Calculated properties

Compound & Space group & Functional & Result & experimental value \\
\hline
CuGe$_{64}$ & R$\bar{3}$m, No. 166 & r²SCAN & average volume per atom 22.8 Å3/atom & - \\
smithsonite (ZnCO3) & R-3c & r²SCAN+U, scaled to measurement & Mn²⁺ emission energy (r2SCAN+U) 1.87 eV & - \\
Sr2ZnGe2O7 & P-421m & HSE06 & average volume per atom 14.9 Å3/atom & volume = 14.84 Å³/atom (diffraction) \\
tetragonal CuO$_2$Sr & - & r²SCAN & density ρ 5.78 g/cm^3; energy above the lowest-energy combination of other phases 9 meV per atom; atomisation energy per atom 4.77 eV atom⁻¹ & CuO2Sr (Cmcm): density = 5.32 g/cm³ (single crystal, X-ray density) \\